TaTi3C4 (Cmmm, #65) / DFT-HSE06 / density of states within about 0.2 eV of the Fermi level 0.159 states/eV per atom
Pb3SnSe4 (R-3m) / DFT-PBEsol / volume 27.9 Å³/atom
HfTiAg4Al2 (P-6m2) / r2SCAN+SOC / density of states within about 0.2 eV of the Fermi level 0.472 states/eV per atom
NbIrSi2 (Pmc2_1, #26) / DFT-PBEsol / elastic Debye temperature 363.1 K
GaP (P4_2/mnm, #136) / DFT-r2SCAN / volume 21.4 Å³/atom; vs measured: GaP (F-43m): volume 20.24 Å³/atom (diffraction)
hexagonal TaB2 / DFT-r2SCAN / electrons' mean free path at 300 K 5.452 nm
Ba4SSe3 (R-3m) / DFT (LDA) / hole mass (harmonic mean over directions) 0.470 m_e
FrRbK2OI2 (I4mm, #107) / DFT-PBEsol / static dielectric constant 7.2
Ti4SiCN2 (Pmm2, #25) / DFT-PBEsol / shear modulus (Hill average) 30.69 GPa / Young's modulus (Hill average) 85.98 GPa / Poisson's ratio (Hill average) 0.401 / longitudinal speed of sound in a polycrystal 6.598 km/s / transverse speed of sound in a polycrystal 2.688 km/s / elastic Debye temperature 388.5 K
Au2GeTe3 (Cmc21), on the lattice of Au2SiTe3 / HSEsol / computed smallest direct gap 1.260 eV
AgGaCl3Br (P1, #1), +2% uniaxial strain along [100] / HISS / volume 33.5 Å³/atom
Y2CoCuC (P4/mmm, #123), on the lattice of Y2CoPdC / DFT-HSE06 / computed band gap 0.00 eV
BaMgPt2Si (I-4m2, #119) / DFT (LDA) / volume 20.1 Å³/atom
rock-salt ThN (Fm-3m) / DFT-PBEsol / density of states within about 0.2 eV of the Fermi level 0.471 states/eV per atom / mean Fermi velocity 7.321 10⁵ m/s / shear modulus (Hill average) 90.88 GPa / Young's modulus (Hill average) 235.7 GPa / elastic constant C11 365.4 GPa / elastic constant C12 107.1 GPa
ScInZnSe3 (Cmcm, #63), -1% biaxial strain in the (010) plane / r2SCANh / computed smallest direct gap 2.054 eV / energy relative to the unstrained cell 1.417 meV/atom / mean in-plane stress, positive in tension -0.922 GPa
RbLiBr2 (Immm, #71) / vdW-DF2 (remark: doubtful) / hole mass (harmonic mean over directions) 1.276 m_e
PbCl2 (P2_1/m, #11), +1.5% biaxial strain in the (100) plane / DFT-HSE06 / lowest optical phonon at the zone centre (negative if imaginary) 31.86 cm⁻¹
NiSbO2 (C222_1, #20), +1% uniaxial strain along [100] / MACE-MPA-0 (machine-learned potential) (remark: doubtful: it relaxed to a cell whose proportions differ from the given one's by over 8%) / energy relative to the unstrained cell 0.189 meV/atom / uniaxial stress, positive in tension 0.373 GPa
Ag2Si (R-3m, #166) / DFT-r2SCAN / density of states within about 0.2 eV of the Fermi level 0.227 states/eV per atom / Drude plasma energy (mean over directions) 5.565 eV / Drude plasma energy (in the basal plane) 6.060 eV / Drude plasma energy (along c) 4.412 eV / resistivity times mean free path, ρλ (mean over directions) 15.43 10⁻¹⁶ Ω m² / resistivity times mean free path, ρλ (in the basal plane) 13.01 10⁻¹⁶ Ω m²
K3VSe4 (I-43m, #217) / DFT-PBEsol / computed smallest direct gap 1.031 eV
ScLuO3 (P-6m2, #187) / DFT-r2SCAN / hole mass (harmonic mean over directions) 1.998 m_e
Ge2As2Te5 (P-3m1, #164), -1.6% biaxial strain in the (10-10) plane / r2SCAN+rVV10 / volume 26.8 Å³/atom
Mg4ZnSe5 (R3m, #160) / DFT-HSE06 / volume 25.7 Å³/atom
GeSi2 (Imma) / DFT (LDA) / computed band gap 0.36 eV